First-principles data

optB88-vdW gives a (0001) slab of rhombohedral FeCo4 (R-3m) (8.0-Å-thick slab) (remark: doubtful: it includes the strain energy of another functional's geometry) a surface energy per unit area of 2.98 J/m^2.
HSE06+BSE predicts that an ultrathin sheet of hexagonal ZrSe2 (P-6m2) (1 layer thick) has an electron–hole binding energy of the lowest direct excitonic state of 0.901 eV and a lowest bright exciton energy of 1.360 eV.
r2SCAN gives the neutral V_P defect (next to 3 Al and 1 In) in triclinic InAl5P2Sb4 (P1) (36-atom cell, chemical potentials of the pure elements) (remark: doubtful) an energy of formation of 3.23 eV.
r2SCAN predicts that a (110) slab of orthorhombic GaAlNP (Pmc21) (15.2-Å-thick slab) has a calculated minimum direct band gap of 1.358 eV.
HISS predicts that monoclinic LiTlCl4 (C2/m) has a calculated minimum direct band gap of 4.095 eV.
HSE06+D3 predicts that BiSeBr (P3m1) has a calculated minimum direct band gap of 1.994 eV and a direction-averaged hole mass mh (harmonic mean) of 0.993 m_0. In experiments on BiSeBr (Pnma), the smallest direct gap is 1.54 eV (film, room-temperature photoluminescence peak).
HSE06 predicts that Cl substituting for O (next to 1 W) in Ba2WMoO8 (I-4) (1 in 16) has a calculated max. energy gap near EF of 3.419 eV, a calculated energy of the lowest unoccupied state relative to the highest occupied state of 1.528 eV and a total spin moment ms of the cell of 1 μB.
r2SCAN predicts that trigonal Mo2CrRuN4 (P-3m1) (remark: without LO-TO splitting) has a highest-frequency Γ mode without LO–TO splitting of 602 1/cm.
r2SCAN gives the neutral V_Ge defect (next to 3 Te) in rhombohedral Ge2Bi2STe4 (R3m) (36-atom host supercell) a calculated max. energy gap near EF of 0.672 eV and a calculated energy of the lowest unoccupied state relative to the highest occupied state of 0.000 eV.
r²SCAN+rVV10 gives monoclinic PbGeAs4Te8 (Cm) a heat of formation of -0.05 eV/atom.
HSE06 predicts that a (10-10) slab of D019 Fe3Ga (8.8-Å-thick slab) has a density of states N(E) averaged over approximately EF ± 0.2 eV of 0.276 states/eV per atom, a spin polarization near EF of -20.82 % and a maximum atom-resolved spin moment of 3.053 μB.
r2SCAN predicts that orthorhombic Ta2WCo5 (Pmmm) has an average volume per atom of 12.6 Å3/atom.